* cubic Mn-Ag-Sn compound MnAg2Sn (Fm-3m, cubic), on the lattice of MnPd2Sn: AM05 magnetic moment 1.0 μB/atom
* B1 NpSb: GGA-PBEsol magnetic moment 2.0 μB/atom
* tetragonal barium nickel fluoride Ba2NiF6 (I4/mmm, tetragonal): HSE06 magnetic moment 0.2 μB/atom
* CsCoBr3 (Pm-3m): GGA-PBEsol (remark: not the ground state) magnetic moment 0.5 μB/atom
* rhombohedral magnesium nickel oxide Mg5Ni3O8 (R-3m, rhombohedral), spins 120° order: HSE06 magnetic moment 0.0 μB/atom
* VInF3 (Pm-3m): HSE06 magnetic moment 0.0 μB/atom
* hexagonal vanadium telluride VTe2 (P63mc, hexagonal), +1.5% biaxial strain in the (0001) plane: r2SCAN+rVV10 (remark: doubtful) magnetic moment 0.4 μB/atom
* trigonal Mn-Fe-Co-Pt compound MnFe2Co4Pt2 (P3m1, trigonal), +2% biaxial strain in the (0001) plane: rev-vdW-DF2 magnetic moment 1.7 μB/atom
* La2MnZnAs2S2 (P-4m2), +0.5% biaxial strain in the (100) plane: HSEsol magnetic moment 0.0 μB/atom
* monoclinic Co-Ni-Pt-Cu compound Co4NiPt4Cu (Cm, monoclinic), at 3 GPa: GGA-PBEsol magnetic moment 0.9 μB/atom
* cubic U-Ag-Cu compound UAgCu4 (F-43m, cubic): HLE17 (remark: not the ground state) magnetic moment 0.5 μB/atom
* monoclinic Mn4Mg2Se4TeS (Cm, monoclinic): LDA magnetic moment 1.7 μB/atom
* tetragonal copper iron antimonide CuFeSb (P4/nmm, tetragonal): GGA-PBEsol magnetic moment 0.7 μB/atom [observed: saturation moment per atom = 0.5667 μB (polycrystal, 2 K, SQUID magnetometry)]
* cubic Co-W compound CoW (Pm-3m, cubic): HSE06 (remark: not the ground state) magnetic moment 1.2 μB/atom
* orthorhombic vanadium telluride VTe5 (Cmcm, orthorhombic): M06-SX (remark: doubtful: the k-mesh, or the interpolation on it, may be too coarse) magnetic moment 0.1 μB/atom
* NiAu (R-3m): GGA-PBEsol magnetic moment 0.2 μB/atom
* monoclinic magnesium vanadium fluoride MgVF6 (C2/m, monoclinic), -2% biaxial strain in the (100) plane: GGA-PBEsol magnetic moment 0.1 μB/atom
* MnFe8Ni3 (Pmmm), at 7.5 GPa: GGA-PBEsol magnetic moment 2.0 μB/atom
* Ba4NiTaO8 (Cmmm): HSE06 magnetic moment 0.1 μB/atom
* orthorhombic W-Co compound WCo5 (Amm2, orthorhombic), on the lattice of WIr5: GGA-PBEsol magnetic moment 1.2 μB/atom
* tetragonal Cr-Fe-Ni compound Cr2Fe5Ni (I4/mmm, tetragonal): r²SCAN (remark: doubtful) magnetic moment 0.7 μB/atom
* trigonal Fe-Pt-Ni compound Fe6PtNi2 (P-3m1, trigonal): r²SCAN magnetic moment 2.1 μB/atom
* tetragonal yttrium manganese lead silicide YMn2PbSi (I4mm, tetragonal), on the lattice of YMn2GeSi: rMS-RPBEl magnetic moment 0.7 μB/atom
* hexagonal V-Pt compound VPt3 (P63/mmc, hexagonal), spins ferromagnetic: PBEsol+SOC magnetic moment 0.1 μB/atom [observed: VPt3 (Pm-3m): saturation moment per atom = 0.025 μB (4.2 K, high-field magnetization to 150 kOe)]
* hexagonal Nb-Co compound NbCo2 (P63/mmc, hexagonal), -1.5% uniaxial strain along [0001]: AM05 magnetic moment 0.3 μB/atom
* tetragonal Cr-Pd-Rh compound CrPd2Rh (P4/mmm, tetragonal), on the lattice of CrNi2Rh: GGA-PBEsol magnetic moment 0.4 μB/atom
* Rb2MgMnF6 (P4/mmm), +1.5% biaxial strain in the (001) plane, other dimensions held: HSE06 (remark: not the ground state) magnetic moment 0.5 μB/atom
* CaCoAgSi2 (I-4m2): HSE06 magnetic moment 0.4 μB/atom
* IrCoAl2 (P4/mmm), +3% biaxial strain in the (001) plane: HSEsol magnetic moment 0.1 μB/atom
* orthorhombic CrCu2SiSe4 (Pmn21, orthorhombic), +3.6% biaxial strain in the (100) plane: vdW-DF2 magnetic moment 0.5 μB/atom
* tetragonal Co-Mn compound CoMn (P4/mmm, tetragonal), on the lattice of IrMn: rMS-RPBEl magnetic moment 0.7 μB/atom
* cubic Nb-W-Co-Al compound Nb3WCo8Al4 (Pm-3m, cubic): GGA-PBEsol magnetic moment 0.5 μB/atom